Calculated properties

Compound, Space group, Functional, Remark, m_spin(Co) [μ_B], expt.
CoBr2, P-3m1, revPBE, it relaxed far from the starting structure, 2.48, "ordered moment = 2.8 μB (for Co, neutron diffraction)"
Na7Co2O6, "C2/c, monoclinic", GGA-PBE, -, 2.35, -